First-principles data

L10 PtPd (P4/mmm), +1.5% biaxial strain in the (001) plane
functional: PET-OMat-S (machine-learned potential)
energy difference ΔE with respect to the unstrained lattice: 3.279 meV atom⁻¹
mean in-plane stress (negative in compression): 2.228 GPa

CoNi2B3 (Cmcm, #63)
functional: MACE-MPA-0 (machine-learned potential)
B_0: 255 GPa

Pb2ZrSnO6 (P4mm, #99), pressure: 7.5 GPa
functional: CHGNet 0.3.0 (machine-learned potential)
volume per atom: 13.9 A^3/atom

magnesia, (111) in-plane biaxial strain of +4.5%
functional: LAK
volume per atom: 10.0 A^3/atom
lab value: unstrained MgO (Fm-3m): volume 9.35 Å³/atom (300 K, diffraction)